First-principles data

| compound | symmetry | case | theory | remark | net magnetic moment μ [Bohr magnetons per atom] | experiment |
|---|---|---|---|---|---|---|
| FeTe | P63/mmc | on the lattice of PdTe | r2SCAN-L | - | 1.47 | - |
| CuFr₂I₆Mo | Fm3̄m | pressurized to 1.5 GPa | DFT (PBEsol) | not the ground state | 0.30 | - |
| CoTa₂V | Immm | - | HSE06 hybrid DFT | - | 0.91 | - |
| FeMn₂Pb | F4̄3m | - | HSE06 hybrid DFT | not the ground state | 2.95 | - |
| SeV | P6₃/mmc | ε_[0001] = -2%, uniaxial | SCAN | not the ground state | 1.49 | - |
| NiAs-type CrS | P6₃/mmc | using the NbS cell parameters | BLYP | - | 1.84 | - |
| AlF₆Ni | R3̄ | using the CrNiF₆ cell parameters | rMS-RPBEl | - | 0.12 | - |
| Al₃Ca₄CoO₁₀ | C2 | - | HSEsol | - | 0.11 | - |
| pyrochlore Lu₂O₇V₂ | Fd3̄m | pressurized to 12 GPa | HSE06 hybrid DFT | - | 0.18 | Lu2O7V2 (Fd-3m): net moment = 0.176 μB/atom (at 5 K, by magnetisation measurements, on a polycrystal) |
| FeMn₄ | I4/m | pressurized to 6 GPa | DFT (PBEsol) | - | 1.05 | - |
| CdRhF6 | R-3 | on the lattice of HgRhF6 | r2SCAN meta-GGA | - | 0.12 | - |
| Mn₃Pt | R3̄m | - | HISS | doubtful: the cells may be in different spin or electronic states, so their differences needn't come from the stated change | 2.98 | - |